Simulation summary

We ran r2SCAN+rVV10 on PaPbK2S4 in No. 10 and found that its mean atomic volume is 27.6 Å³ per atom. We ran r2SCAN+rVV10 on HfTeSe4 in C2/m and found that its mean atomic volume is 26.7 Å³ per atom. We ran r2SCAN+U on Ba$_2$V(BO$_3$)$_2$ in C2/m and found that its mean atomic volume is 12.8 Å³ per atom. When Nb$_5$Rh$_4$Pd in P4/mmm is calculated with r²SCAN, the mean atomic volume is 15.7 Å³ per atom. We ran r²SCAN on Li2ScNpS4 in P2/m and found that its mean atomic volume is 19.8 Å³ per atom. When Sr$_2$Pd$_{12}$Sb$_7$ in P$\bar{3}$ is calculated with r²SCAN, the mean atomic volume is 20.1 Å³ per atom. We ran r²SCAN on CaZn$_2$Al$_5$ in Immm and found that its mean atomic volume is 18.3 Å³ per atom. When Cu$_2$V$_3$(P$_5$TeO$_{20}$)(PO$_4$) in P1 is calculated with r2SCAN+U, the mean atomic volume is 12.0 Å³ per atom. We ran r²SCAN on Sr$_3$Pd$_7$Sn$_2$ in R$\bar{3}$m and found that its mean atomic volume is 20.9 Å³ per atom. When Sc3Ag2Au in P4/mmm is calculated with r²SCAN, the mean atomic volume is 19.7 Å³ per atom. We ran r²SCAN on MgNbIrCu in F$\bar{4}$3m and found that its mean atomic volume is 15.2 Å³ per atom. We ran r²SCAN on Fe$_5$Si$_3$ in Pbam and found that its mean atomic volume is 11.2 Å³ per atom. In experiments on Fe5Si3 (P63/mcm), the volume is 11.58 Å³/atom (diffraction). When ScHf$_5$N$_5$ in C2/m is calculated with r²SCAN, the mean atomic volume is 12.6 Å³ per atom. We ran r²SCAN on NbZnGa in P4/nmm and found that its mean atomic volume is 15.5 Å³ per atom. We ran r²SCAN on FePdPtAg in P4mm and found that its mean atomic volume is 15.1 Å³ per atom. We ran r2SCAN+rVV10 on Na$_3$La$_2$NpTe$_6$ in C2/m and found that its mean atomic volume is 33.7 Å³ per atom.